Q: What does r2SCAN+rVV10 give for zinc-blende manganese monosulfide?
A: The enthalpy of formation is -1.1 eV atom⁻¹.
In experiments on MnS (F-43m), the formation enthalpy is -47.6 kcal/mol (β, sphalerite, 298 K).

Task: estimate the r2SCAN+rVV10 result for Mg2CdTeSe2 (space group Cmc21).
Answer: bulk modulus K 47 GPa

Q: What does r²SCAN give for tetragonal BCuHg₂Se₄ (space group I4̄)?
A: The Λ at κ_cum/κ_L = 0.5 (r2SCAN phonon BTE, 300 K) is 19.3 nm and the 4ph scattering rate Γ_4ph normalised by the total rate for heat-carrying modes at 300 K (BTE with r2SCAN force constants) is 28.0 %.

Q: What does HSE06 give for orthorhombic BaCuS₃Sc (space group Cmcm)?
A: The κ_lat (a axis, 300 K, HSE06 BTE) is 4.08 W/m·K, the bb component of the lattice thermal conductivity tensor at 300 K (BTE with HSE06 force constants) is 2.17 W/m·K, the HSE06 lattice thermal conductivity κ_lat in the c direction at 300 K from the phonon Boltzmann equation is 2.44 W/m·K, the κ-weighted median phonon MFP (HSE06, BTE, 300 K) is 14.8 nm, the orientation-averaged phonon thermal conductivity at 300 K excluding phonon-isotope scattering (BTE with the HSE06 hybrid functional) is 2.91 W/m·K and the HSE06-BTE ratio of four-phonon to total scattering for heat-conducting modes at T = 300 K is 9.2 %.

Q: What does AMSET without the carriers' screening of phonons (r2SCAN's bands fitted to HSE06's, with spin-orbit coupling) give for hexagonal ordered W₀.₈₇₅Mo₀.₁₂₅Se₂ (space group P6̄m2)?
A: The AMSET p-type PF_best/PF_worst at 300 K and the optimal doping for the best axis is 5.4, the (S²σ)_max for hole doping along the highest-PF axis (AMSET, T = 300 K) is 46.0 μW/(cm K²), the electrical conductivity σ computed with AMSET for 10¹⁹ cm⁻³ hole doping at 300 K is 212 S/cm and the μ_p from AMSET at 300 K and 10¹⁹ holes/cm³ is 133 cm²/Vs.

Task: estimate the r2SCAN+rVV10 result for orthorhombic InP₃Sr₃ (space group Pnma).
Answer: volumetric mass density 4.08 g cm⁻³, energy above the convex hull of competing phases -29 meV/atom and cohesive energy (E_coh) 3.90 eV atom⁻¹
Measurements on it find a density of 4.06 g/cm³ (orthorhombic, X-ray density).

Q: What does a model fitted to full electron-phonon transport (PBEsol, on bands fitted to HSE06's) give for SrTiN2 (space group P4/nmm)?
A: The maximum n-type power factor (direction-averaged, from a model fitted to full matrix elements) is 13 μW/(cm K²).

Task: estimate the Boltzmann equation in the hybrid HSE06+D3 result for rhombohedral Sn₂Te₃ (space group R3̄m) (remark: without scattering by electrons; metallic, and in good metals electrons carry most of the heat; the lattice part leaves out scattering by electrons, so may be too high).
Answer: ratio of largest to smallest principal lattice thermal conductivity at 300 K from the phonon Boltzmann equation at the HSE06 level 1.47, LTC in the most thermally resistive direction at 300 K from the phonon Boltzmann equation at the HSE06 level 1.82 W/m·K and directionally averaged HSE06 κ_L at 300 K 2.39 W/m·K

Q: What does DD-RSH-CAM with spin-orbit coupling give for monoclinic BeF₆KY (space group P2₁/m)?
A: The calculated DD-RSH-CAM minimum direct gap minus fundamental gap is 0.06 eV.

Q: What does HSE06, without spin-orbit coupling give for orthorhombic Ca₅N₅V (space group Pbcm)?
A: The calculated photodiode E_g is 2.79 eV.

Q: What does the Boltzmann equation for a metal (r2SCAN, scaled by Ziman's formula, with PBEsol's spin-orbit correction) give for tetragonal B₂HfNi₂ (space group I4/mmm)?
A: The electrical resistivity due to phonon scattering at 77 K in the Ziman approximation, using r2SCAN with any correction for spin-orbit interaction is 1.25 micro-ohm cm.

Task: estimate the Boltzmann transport with scattering in proportion to the density of states (r2SCAN's bands fitted to HSE06's, with spin-orbit coupling) result for monoclinic BiSb₃Te₆ (space group Pm) (temperature: 300, bands: hse06).
Answer: S (undoped, T = 300 K, τ⁻¹ ∝ DOS) -145 μV K⁻¹

Q: What does r²SCAN give for rhombohedral CoHNi₄ (space group R3̄m) (remark: the magnetic order is undecided)?
A: The net spin moment is 0.0 μB per atom.

Q: What does r2SCAN+DMFT at 600 K with a fixed double counting, paramagnetic, from the conductivity under 0.5 eV give for orthorhombic Mn₃Sn₂ (space group Pnma)?
A: The plasma energy ħω_p from σ_1(ω) below 0.5 eV in dynamical mean-field theory is 3.20 eV.

Q: What does HSE06 give for Li2PbGeS4 (space group I-42m)?
A: The calculated E_g is 3.1 eV.
Experiment gives it a band gap of 2.41 eV.

Q: What does r2SCAN+U give for monoclinic CrNbO₄ (chromium niobate) (space group C2/m)?
A: The calculated E_g is 2.5 eV.
Experimentally, CrNbO4 (alloy, P42/mnm) has a band gap of 2.39 eV (UV-vis diffuse reflectance).

Task: estimate the r²SCAN result for orthorhombic Ca₂PdPt₂ (space group Immm).
Answer: enthalpy of formation -0.9 eV atom⁻¹

Task: estimate the r2SCAN+rVV10 result for KSrVO4 (space group P212121).
Answer: enthalpy of formation -2.9 eV atom⁻¹

Q: What does HSE06 give for La6WO12 (space group R-3)?
A: The lattice contribution to the thermal conductivity at 300 K, maximum over all directions (Boltzmann transport, HSE06) is 3.35 W/m·K.

Q: What does r2SCAN+U give for triclinic AlNiO₈W₂ (space group P1)?
A: The net spin moment is 0.0 μB per atom.

Task: estimate the HSE06 result for orthorhombic ordered Sr₀.₂₅Ca₀.₇₅O (space group Cmmm).
Answer: calculated minimum direct band gap 5.09 eV and calculated energy gap including spin-orbit interaction 5.04 eV

Q: What does r2SCAN+rVV10 give for orthorhombic In₂S₃ (indium sulphide) (space group Fddd)?
A: The net spin moment is 0.0 μB per atom.

Task: estimate the r2SCAN+rVV10 result for kesterite copper zinc tin sulfide.
Answer: enthalpy of formation -0.6 eV atom⁻¹
Experiment gives it a formation enthalpy of -468 kJ/mol (at 298 K, by reaction calorimetry from simple sulphides).

Q: What does r2SCAN+U give for triclinic CaCuO₈P₂Sr (space group P1̄)?
A: The volumetric mass density is 3.90 g cm⁻³ and the energy above the convex hull of competing phases is 23 meV/atom.